Simulation summary

At the r2SCAN level, NTa54 (P-4m2, No. 115) (ISPIN = 1) shows a theoretical E_gap of 0.00 eV.

At the r2SCAN+rVV10, against HSE06's band edges level, a Br dopant on a S site (Br_{S}) in Bi4S9Sb2 (C2/c, No. 15) shows a donor CTL below the CB minimum of 0.36 eV, an acceptor level above the VBM of 1.56 eV and an ionisation energy of the defect's deepest level with respect to the closer band edge of 0.36 eV.

At the r2SCAN+rVV10 level, BiInTe2 (R-3m, No. 166) shows an elongation of the equilibrium crystal shape of 1, a flatness of the crystal's equilibrium form of 1.17, a relative area of the most exposed facet family in the Wulff construction of 33 %, a Wulff-shape surface energy Σγ_hkl A_hkl/ΣA_hkl of 0.39 J m⁻², an E_f of a 5 nm nanoparticle of -0.188 eV per atom and a sphericity Ψ of the equilibrium particle shape of 0.95.

At the r2SCAN+rVV10 level, L10 CoPt shows an E_f of -0.13 eV per atom.

According to r2SCAN, Sc at infinite dilution in Hf4N4Ta (I4/m, No. 87) has a scandium heat of solution of -1.19 eV, an E_sol(Sc) at the solubility limit of 0.25 eV and a V(cell with one Sc solute) − V(pristine cell) of -0.7 Å3.

According to r2SCAN, Tb3Co2Ge4 (C2/m) (remark: 4f moments left out) has a largest atomic magnetic moment of 1.22 μB, a volume magnetization μ_0M of 0.00 T, a spin polarization ratio at the Fermi energy (absolute value) of 0.00 % and a lowest energy among non-FM spin configurations, referenced to FM of -24 meV per magnetic atom.

At the r2SCAN+rVV10 level, arsenopyrite-type RhSb2 shows an incompressibility of 119 GPa.

According to r2SCAN, As4FeNi (P2/m, No. 10) has a net magnetization of 0.00 μB/atom.

In the lab, IrTe2 (P-3m1) shows a work function of 5.3 eV (single crystal, (001) face, 298 K, photoemission secondary-electron edge). According to r2SCAN+D4, the IrTe2 (0001) surface (P-3m1, No. 164) has an E_vac − E_F of 5.10 eV.

According to r2SCAN+rVV10, the (10-13) surface of wurtsalt ZnZrN2 (P3m1) (remark: may be polar) has a surface energy of 1.88 J m⁻².

According to the study of a molecule's splitting in DFT (r2SCAN, on a path from the gas that only a learned potential relaxed), the P4Pa3Pd7 (112) surface (C2/m, No. 12) (remark: on (112)) has a r²SCAN barrier height E_b for dissociative chemisorption of gaseous H2S of 0.00 eV.

At the r2SCAN level, the Al4La3Si6 (10-15) surface (P-3m1, No. 164) shows a surface energy of 0.91 J m⁻².